Calculated properties

formula & space group & system & functional & remark & result & expt. \\
\hline
monoclinic HfO2 & - & - & revPBE & - & theoretical band gap 4.1 eV & band gap 5.7 eV (monoclinic) \\
AlB2-type NbB2 & - & - & PBE+D3 & - & volume 9 Å³/atom & - \\
Be4B & #129 & - & vdW-DF3-opt2 & - & elastic constant C33 307 GPa; elastic constant C44 175 GPa; elastic constant C66 107 GPa & - \\
MnP-type IrSi & - & - & r²SCAN+rVV10 & - & volume 14 Å³/atom & volume 13.99 Å³/atom (diffraction) \\
rock-salt YN & - & - & r²SCAN0 & - & theoretical band gap 2.0 eV & band gap 1.5 eV \\
hP12-WB2 & - & - & MS2 & - & lattice constant a 2.982 Å; lattice constant c 14.093 Å & a = 2.981 Å (powder, 300 K, X-ray diffraction) \\
argutite (GeO2) & - & - & HSE06+D3 & - & volume 9 Å³/atom & volume 9.20 Å³/atom (diffraction) \\
Na2SiO3 & #36 & - & revPBE & - & volume 14 Å³/atom & volume 12.58 Å³/atom (diffraction) \\
WOCl4 & I4 & - & r²SCAN+D4 & without LO-TO splitting & top optical phonon 827 cm-1 & - \\
C14 Laves phase NbFe2 & #194 & - & r²SCANh & - & volume 14 Å³/atom & - \\
Ba2TiGe2O8 & Cmm2 & - & HSE06+D3 & - & static permittivity 21 & - \\
CaAl4O7 & C2/c & - & HSE06+D3 & - & theoretical band gap 6.0 eV & - \\
1T-TiSe2 & #164 & - & vdW-DF-cx & - & isotropic shear modulus 28.7 GPa; isotropic Young's modulus 69.9 GPa; isotropic Poisson's ratio 0.217; elastic constant C11 117 GPa; elastic constant C12 26.2 GPa; elastic constant C13 17.6 GPa & C11 120 GPa, C12 42 GPa \\
Cs3Bi2Br9 & #164 & - & HSE06 hybrid DFT & - & energy of formation -1.4 eV/atom & - \\
half-Heusler ZrCoSb & - & - & PBE0 & - & Debye temperature 419 K & Debye temperature 399 K (from elastic constants, from measured speeds of sound) \\
CrCl2 & #58 & - & HSE06+D3 & D3 may have made this false & spin moment of Cr 3.42 μB & ordered moment 3.86 μB (distorted rutile, for Cr) \\
fluorite-type LaH2 & #225 & - & B3LYP & - & lattice constant a 5.714 Å & a = 5.669 Å (fcc) \\
mullite-type BiMn2O5 & - & - & rev-vdW-DF2 & - & volume 12 Å³/atom & volume 11.59 Å³/atom (diffraction) \\
Ba2SmInSe5 & Cmc21 & on the r2SCAN+rVV10 structure & LC-ωPBE & 4f levels left out & theoretical band gap 6.5 eV & - \\
Cs2Hg3S4 & Ibam & - & vdW-DF-cx & - & volume 29 Å³/atom & volume 29.19 Å³/atom (293 K, diffraction) \\
rutile ZnF2 & P42/mnm & - & BLYP & - & lattice constant a 4.842 Å; lattice constant c 3.198 Å & a = 4.703, c = 3.134 Å (rutile) \\
1T-CrTe2 & #164 & - & optB88-vdW & - & lattice constant a 3.839 Å; lattice constant c 6.147 Å & a = 3.788, c = 6.103 Å (powder X-ray diffraction) \\
Tl4Ta2S11 & #2 & - & HSE06 hybrid DFT & - & volume 28 Å³/atom & volume 25.74 Å³/atom (diffraction) \\
LiZnN & F-43m & - & HSE06+D3 & - & theoretical least direct gap 2.15 eV & band gap 1.98 eV (photoacoustic spectroscopy) \\
AgGaTe2 & #122 & - & SCAN & - & lattice constant a 6.321 Å; lattice constant c 12.090 Å & a = 6.283, c = 11.94 Å (chalcopyrite) \\
matlockite-type BiOBr & - & - & PBE+D3 & without LO-TO splitting & top optical phonon 451 cm-1 & - \\
NbF5 & #12 & - & rVV10 & - & energy of formation -3.2 eV/atom & formation enthalpy -1813.8 kJ/mol (298 K) \\
L12 PdAu3 & - & - & r2SCAN meta-GGA & - & lattice constant a 4.069 Å & - \\
monoclinic MgWO4 & - & - & PBE+D3 & - & lattice constant a 4.698 Å; lattice constant b 5.710 Å; lattice constant c 4.943 Å; cell angle β 90.52 degrees & a = 4.689, b = 5.675, c = 4.928 Å (wolframite, powder x-ray diffraction, on the paper's own axes) \\
triclinic CuWO4 & - & - & DFT (PBEsol) & - & lattice constant a 4.696 Å; lattice constant b 4.872 Å; lattice constant c 5.889 Å; cell angle α 87.35 degrees; cell angle β 82.06 degrees; cell angle γ 86.88 degrees & a = 4.709, b = 5.845, c = 4.884 Å (triclinic cuproscheelite, powder x-ray diffraction, on the paper's own axes) \\
Pb3Bi2S6 & Cmcm & - & revPBE & it relaxed far from the starting structure & energy of formation -0.4 eV/atom & - \\
mixed-valence perovskite CsAuBr3 & - & r2SCAN+rVV10 optimized structure & B3LYP & - & theoretical least direct gap 1.10 eV & band gap 1.6 eV (optical measurement) \\